Computed values

| crystal | space group | case | theory | remark | average volume per atom [Å^3/atom] | measured |
|---|---|---|---|---|---|---|
| ε-tantalum nitride | P-62m | - | PET-OMAD-S (machine-learned potential) | - | 11 | volume = 11.34 Å³/atom (diffraction) |
| zinc selenide (ZnSe) | I4/m | - | r2SCAN meta-GGA | - | 27 | ZnSe (F-43m): volume = 22.55 Å³/atom (diffraction) |
| W-Co compound W5Co | Cmmm | -1.5% uniaxial strain along [100] | DFT (PBEsol) | - | 15 | - |
| potassium thallium indium antimonide K2TlInSb2 | Cm | - | DFT (PBEsol) | - | 36 | - |
| MgNi2O3 | C2/m | - | HSE06 hybrid DFT | - | 9 | - |
| As1 In4 N2 Sb1 | P-4m2 | +1.5% uniaxial strain along [100] | DFT (PBEsol) | - | 22 | - |
| Na6AsPS8 | Pm | - | SG4 | - | 26 | - |
| palladium tin telluride Pd5SnTe2 | I4/mmm | -1% biaxial strain in the (001) plane | r2SCAN+D3(BJ) | - | 19 | - |
| Al1 As2 Ga3 P2 | Fmm2 | +1.5% biaxial strain in the (100) plane | DFT (PBEsol) | - | 22 | - |
| silver palladium oxide Ag2PdO2 | Immm | - | PET-OMat-S (machine-learned potential) | - | 14 | volume = 13.56 Å³/atom (diffraction) |
| Fe2Pd2Ni5 | C2/m | +3% biaxial strain in the (010) plane | EAM (force field) | - | 12 | - |
| β-brass (CuZn) | Pm-3m | -1.5% biaxial strain in the (111) plane | WC | - | 12 | unstrained CuZn (Pm-3m): volume = 12.77 Å³/atom (diffraction) |
| purple gold (AuAl2) | - | -1% biaxial strain in the (111) plane | MACE-MPA-0 (machine-learned potential) | - | 18 | unstrained AuAl2 (Fm-3m): volume = 18.00 Å³/atom (diffraction) |
| Co-Al compound Co3Al4 | I4/mmm | - | r2SCAN+rVV10 | - | 12 | - |
| La4InSbSe2 | P2/m | - | HSE06 hybrid DFT | - | 32 | - |
| Co5CuAl4 | P4/mmm | - | DFT (PBEsol) | - | 11 | - |
| aluminum tungsten oxide Al2W2O7 | C2/m | - | HSE03 | - | 11 | - |
| Mn6Ga2Al | C2/m | - | DFT (PBEsol) | doubtful | 12 | - |
| LaZr2Pb | Cmcm | - | GAM | - | 30 | - |
| Fe-Co-Pt-Ni compound Fe2Co3PtNi2 | Pmm2 | - | r2SCAN+rVV10 | - | 12 | - |
| Ir-Ti-Al compound IrTi4Al5 | P4/mmm | - | DFT (PBEsol) | - | 15 | - |
| ordered Sn0.5Ge0.5Pb2 | P-3m1 | at 2 GPa | PET-OMAD-S (machine-learned potential) | - | 35 | - |
| Ta-Pt-Ni compound TaPtNi2 | P4/mmm | - | DFT (PBEsol) | - | 13 | - |
| cadmium aluminum hafnium oxide CdAl2HfO6 | P-6m2 | - | DFT-LDA | - | 12 | - |